[PBE+D3(BJ)] platinum disulfide [No. 164], nanosheet, 3-layer slab: ionization energy = 5.40 eV
[HSE06 hybrid DFT] beta-mercury sulfide [No. 216], (110) facet, 14.6 Å thick film: calculated direct gap E_g,dir = 1.136 eV; vs expt.: HgS (F-43m): optical gap 0.54 eV (film, absorption edge from transmission and reflection)
[r2SCAN+rVV10] GeBi2Te4 [No. 166], nanosheet, layer number N = 1 (remark: doubtful: it includes the strain energy of another functional's geometry): formation energy = -0.16 eV per atom
[PBE0@PBE] ordered WS0.25Se1.75 [No. 156]: calculated maximum bandgap in the neighbourhood of the Fermi energy = 1.843 eV, calculated energy gap between occupied and unoccupied states = 1.843 eV
[DFT (PBE)] NbZrCN [P4/mmm], (110) surface, 6.7 Å film: work function Φ = 2.83 eV
[DFT (PBE)] silver cerium arsenide (Ag2CeAs2) [No. 164], (11-20) facet, 8.7 Å thick film: surface energy per unit area = 0.79 J m-2
[DFT (PBEsol)] hcp cadmium, (0001) facet, 10.6 Å thick film (remark: doubtful): mean density of states in a window of roughly ±0.2 eV centred on E_F = 0.239 states/eV per atom
[vdW-DF-C09] TiTa3Al2C2 [P3m1]: mean density of states in a window of roughly ±0.4 eV centred on E_F = 0.329 states/eV per atom
[r2SCAN+SOC] ordered Ta0.5Nb0.5C [No. 166], neutral V_Nb center, 28-atom host supercell, chemical potentials taken from the elemental phases (remark: doubtful: it includes the strain energy of another functional's geometry): formation enthalpy = 3.85 eV
[PBE+D3(BJ)] Na2LiSbO4 [No. 187], (11-20) facet, 5.4 Å thick film (remark: doubtful: it includes the strain energy of another functional's geometry): surface energy per unit area = 0.56 J m-2
[DFT (PBEsol)] TaNbAsP [Imm2], (010) surface, 3.4 Å film: ionization energy = 4.92 eV
[revPBE+D3(BJ)] Cd5HgS3TeSe2 [No. 6]: harmonic mean of the directional hole effective masses = 0.198 m₀, E_mix (ref. Cd5HgS3Te3 and Cd5HgS3Se3, both Pm) = 0.086 meV atom⁻¹